{"compound": "ScInN2", "space_group": "Pm, no. 6", "method": "LDA (VWN)", "calculated minimum direct band gap [eV]": 1.512}
{"compound": "Hf3ZrO8", "space_group": "Pmm2, no. 25", "system": "external pressure of 2 GPa", "method": "GGA-PBEsol", "calculated minimum direct band gap [eV]": 4.482}
{"compound": "Ca2CdSnF8", "space_group": "P4mm, no. 99", "system": "cell parameters taken from Ca2PbSnF8", "method": "PBE+D3(BJ)", "calculated minimum direct band gap [eV]": 3.276}
{"compound": "ScInSe2Te", "system": "2D sheet", "method": "r²SCAN", "calculated minimum direct band gap [eV]": 1.291}
{"compound": "Bi2S3", "system": "2D sheet, isotropic in-plane strain of +2%", "method": "DFT-LDA", "calculated minimum direct band gap [eV]": 1.287}
{"compound": "InTe", "space_group": "C2/m", "system": "-1.5% biaxial strain in the (001) plane", "method": "LDA (VWN)", "remark": "doubtful: the gap is so narrow that the bands may be crossed or inverted", "calculated minimum direct band gap [eV]": 0.161, "experiment": "unstrained InTe (tetragonal TlSe-type, I4/mcm): band gap = 0.4 eV (77 K, scanning tunnelling spectroscopy)"}
{"compound": "CsYMoWO8", "space_group": "P3m1, no. 156", "method": "GGA-PBE", "calculated minimum direct band gap [eV]": 4.211}
{"compound": "GeSiO4", "space_group": "P2_1/c, no. 14", "system": "under uniaxial strain of +2.25% in the [001] direction, other dimensions fixed", "method": "GGA-PBEsol", "calculated minimum direct band gap [eV]": 2.703}
{"compound": "AlNbO4", "space_group": "P2_1/c, no. 14", "system": "external pressure of 9 GPa", "method": "GW (G0W0@PBE)", "calculated minimum direct band gap [eV]": 3.458}
{"compound": "NaInTe2", "space_group": "I4/mcm", "system": "at 2 GPa", "method": "PBEsol+D3(BJ)", "calculated minimum direct band gap [eV]": 0.696}
{"compound": "Br2Cl3F3", "space_group": "Cm, no. 8", "system": "uniaxial [010] strain of -2.4%", "method": "PBE+D3(BJ)", "calculated minimum direct band gap [eV]": 1.502}
{"compound": "InGaAs2", "space_group": "Cm, no. 8", "system": "uniaxial [010] strain of +0.8%", "method": "PBE0", "calculated minimum direct band gap [eV]": 1.378, "experiment": "Ga0.5In0.5As (alloy, F-43m): band gap = 0.72 eV (polycrystal, 300 K, direct, n = 5e16 to 2.5e18 cm-3, photoconductivity)"}
{"compound": "ZrSiC2", "space_group": "P3m1, no. 156", "system": "under biaxial strain of +2% in the (0001) plane, other dimensions fixed", "method": "GGA-PBEsol", "calculated minimum direct band gap [eV]": 0.827}
{"compound": "TiSiC2", "space_group": "Pm, no. 6", "method": "GGA-PBE", "calculated minimum direct band gap [eV]": 1.286}
{"compound": "Ba2HfZrO6", "space_group": "P4/mmm, no. 123", "system": "cell parameters taken from Pb2HfZrO6", "method": "HSE06@PBE", "calculated minimum direct band gap [eV]": 5.199}
{"compound": "Ga2Al3As3Sb2", "space_group": "R3m", "method": "LAK", "calculated minimum direct band gap [eV]": 0.318}
{"compound": "Cd2ZnS3", "space_group": "I-4m2, no. 119", "system": "+3% (001) biaxial strain", "method": "GGA-PBE", "calculated minimum direct band gap [eV]": 1.185}
{"compound": "orthorhombic ZnSb", "space_group": "Pbca, no. 61", "system": "uniaxial [100] strain of -1%", "method": "HSE", "calculated minimum direct band gap [eV]": 1.001}
{"compound": "RbAlO2", "space_group": "Fd-3m", "method": "r²SCAN", "calculated minimum direct band gap [eV]": 4.089}
{"compound": "GaSb-I", "method": "HSE", "calculated minimum direct band gap [eV]": 0.274, "experiment": "band gap = 0.7 eV (cubic, 300 K)"}
{"compound": "LaScO3", "space_group": "P3m1, no. 156", "method": "HSE", "calculated minimum direct band gap [eV]": 5.366, "experiment": "LaScO3 (Pnma): band gap = 6.0 eV (onset of optical conductivity)"}
{"compound": "TaO2F", "space_group": "P4/mmm, no. 123", "system": "under uniaxial strain of +1.5% in the [110] direction, other dimensions fixed", "method": "GW (G0W0@PBE)", "calculated minimum direct band gap [eV]": 3.798, "experiment": "unstrained TaO2F (perovskite-type with empty A site, Pm-3m): band gap = 4.1 eV (powder, diffuse reflectance)"}
{"compound": "SrZrO3", "space_group": "Imma, no. 74", "system": "under biaxial strain of -2.4% in the (001) plane, other dimensions fixed", "method": "HSE06@PBE", "calculated minimum direct band gap [eV]": 5.610}
{"compound": "3R-WS2", "space_group": "R3m", "system": "-3.6% biaxial strain in the (0001) plane", "method": "PBE+D3(BJ)", "calculated minimum direct band gap [eV]": 2.157, "experiment": "unstrained WS2 (3R, R3m): smallest direct gap = 2.06 eV (77 K, A exciton transition energy, exciton binding not added)"}
{"compound": "In2GaAlP4", "space_group": "P3m1, no. 156", "method": "GGA-PBE", "calculated minimum direct band gap [eV]": 0.667}
{"compound": "TiO2(B)", "system": "external pressure of 2 GPa", "method": "GFN1-xTB (tight binding)", "calculated minimum direct band gap [eV]": 2.127, "experiment": "TiO2 (anatase, I41/amd) at ambient pressure: smallest direct gap = 3.5 eV"}
{"compound": "La2GeSiO7", "space_group": "Cm, no. 8", "method": "PBEsol0", "calculated minimum direct band gap [eV]": 6.583}
{"compound": "LiSiNO", "space_group": "Pca2_1, no. 29", "method": "HSE06@PBE", "calculated minimum direct band gap [eV]": 6.857}
{"compound": "InGaSe2", "space_group": "I222, no. 23", "method": "GGA-PBEsol", "remark": "doubtful: the gap is so narrow that the bands may be crossed or inverted", "calculated minimum direct band gap [eV]": 0.082}
{"compound": "LaBiAl2O6", "space_group": "I-42m, no. 121", "method": "r²SCAN", "calculated minimum direct band gap [eV]": 3.119}
{"compound": "diamond (C)", "system": "under biaxial strain of +1% in the (001) plane, other dimensions fixed", "method": "HSE", "calculated minimum direct band gap [eV]": 6.725, "experiment": "unstrained C (diamond, Fd-3m): smallest direct gap = 7.3 eV"}
{"compound": "orthorhombic tridymite (SiO2)", "space_group": "C222_1, no. 20", "system": "under uniaxial strain of +1.6% in the [100] direction, other dimensions fixed", "method": "GGA-PBEsol", "calculated minimum direct band gap [eV]": 5.502, "experiment": "unstrained SiO2 (P42/mnm): optical gap = 8.75 eV (single crystal, 290 K, optical absorption threshold)"}